Experiment gives GaN (P63mc) a volume of 11.52 Å³/atom (diffraction).
Q: What does SevenNet-0 (machine-learned potential) give for rock-salt GaN (Fm-3m)?
A: The volume is 9.8 Å³ per atom.

Q: What does PBEsol give for a neutral Al-on-Co antisite in CoAl2O4 (Fd-3m) (56-atom cell) (remark: doubtful: the moment doesn't fit the electron count, so bands are partly filled on this k-mesh)?
A: The net spin moment of the cell is 2.931 μB and the largest spin moment on one atom is 2.227 μB.

Q: What does LDA give for NiAs-type CrSb?
A: The magnetic moment is 1.43 μB per atom.

Task: estimate the PBEsol result for Br incorporated on the S sublattice (site 1 of 2) in a sheet of Hf$_3$S$_4$Se$_2$ (Br doping level: 25%) (remark: doubtful).
Answer: work function 4.50 eV

In the lab, TaN (phase not stated) shows a work function of 4.3 eV (film, approximate, gate metal).
Task: estimate the PBEsol result for the (10-10) surface of TaN (P-62m) (12.0 Å film).
Answer: work function 4.42 eV

Task: estimate the HSE06@PBE result for a 2D slab of ordered Sn$_{0.75}$Si$_{0.25}$S$_2$ (C2/m) (1L).
Answer: ionization energy 7.15 eV

Q: What does PBE give for a (111)-oriented surface of GdPd$_3$ (Pm$\bar{3}$m) (film thickness 9.4 Å) (remark: doubtful: it includes the strain energy of another functional's geometry)?
A: The surface energy is 1.26 J/m².

Task: estimate the vdW-DF result for a (100)-oriented surface of MgSiO$_3$ (C2/m) (film thickness 6.2 Å) (remark: doubtful: it includes the strain energy of another functional's geometry).
Answer: surface energy 0.40 J/m²

Task: estimate the PBE result for B incorporated on the C sublattice (3-fold site) in MoSiC$_2$ (R3m) (1-in-14 replacement) (remark: doubtful: the average over energy may be far from the value at the Fermi level itself, and can even change the other way).
Answer: density of states within about 0.4 eV of the Fermi level 0.468 states/eV per atom

Q: What does PW91 give for a (11$\bar{2}$0)-oriented surface of FeMo$_2$ (P$\bar{3}$m1) (film thickness 8.7 Å)?
A: The density of states within about 0.2 eV of the Fermi level is 0.897 states/eV per atom, the spin polarisation near the Fermi level is -2.13 % and the largest spin moment on one atom is 2.645 μB.

Q: What does r2SCAN give for P incorporated on the Te sublattice in ordered ZnTe$_{0.25}$Se$_{0.75}$ (P$\bar{4}$3m) (1-in-4 replacement)?
A: The lattice constant a is 5.732 Å, the mean distance from the doped site to its 4 nearest neighbours is 2.296 Å and the change in volume per atom is -2.450 %.

Q: What does r2SCAN give for KH$_2$P (P2$_1$/m)?
A: The formation energy is -0.35 eV per atom.

Task: estimate the MACE-MPA-0 (machine-learned potential) result for Ta2NbVO10 (Pm).
Answer: highest zone-centre vibration of the computed cell 951.9 cm⁻¹ and energy of mixing from Ta3NbO10 and NbV3O10 in the Pm structure -0.144 meV/atom

Task: estimate the PBE result for a (11$\bar{2}$0)-oriented surface of Al$_3$P$_2$As (P3m1) (film thickness 5.9 Å).
Answer: surface energy 0.87 J/m²

Q: What does r2SCAN give for Zr substituting for Hf in Hf2Ge (I4/mcm) (6.25% Zr)?
A: The density of states within about 0.4 eV of the Fermi level is 0.374 states/eV per atom.

Task: estimate the PET-OMat-S (machine-learned potential) result for the (110) surface of RuCuAl2 (P4/mmm) (6.4 Å film).
Answer: surface energy 1.66 J/m²

Task: estimate the HSE06 result for a 2D slab of MoS$_2$.
Answer: ionization energy 6.31 eV

Experiment gives BaMn2P2 (ThCr2Si2-type tetragonal, I4/mmm) an ordered moment of 4.2 μB (powder, for Mn, neutron diffraction).
Task: estimate the PBEsol result for BaMn$_2$P$_2$ (I4/mmm).
Answer: density of states within about 0.2 eV of the Fermi level 0.646 states/eV per atom, spin polarisation near the Fermi level -41.29 % and largest spin moment on one atom 1.452 μB

Task: estimate the PBE result for the (11-20) surface of MgCdS2 (R-3m) (11.4 Å film).
Answer: surface energy 0.68 J/m²

Measurements on BaMg2 (P63/mmc) find a volume of 34.04 Å³/atom (293 K, diffraction).
Task: estimate the PET-MAD-S 1.6 (machine-learned potential) result for MgZn2-type BaMg$_2$.
Answer: volume 34.6 Å³ per atom

Q: What does revPBE give for a (11$\bar{2}$0)-oriented surface of ordered AlP$_{0.5}$As$_{0.25}$Sb$_{0.25}$ (R3m) (film thickness 10.1 Å)?
A: The calculated smallest direct gap is 0.859 eV.

Task: estimate the HSE06@PBE result for a (110) slab of ZnTe (approximately 9 Å thick, with Se on the outermost Te sites).
Answer: calculated band gap 2.07 eV

Q: What does PBEsol give for rubidium on the cesium site (Rb_Cs) in perovskite caesium cadmium fluoride (1 in 8)?
A: The lattice constant a is 4.461 Å, the mean distance from the doped site to its 12 nearest neighbours is 3.121 Å and the change in volume per atom is -0.443 %.

In experiments on In2Si2O7 (C2/m), the volume is 11.89 Å³/atom (300 K, diffraction).
Task: estimate the LDA result for thortveitite-type In$_2$Si$_2$O$_7$.
Answer: volume 11.8 Å³ per atom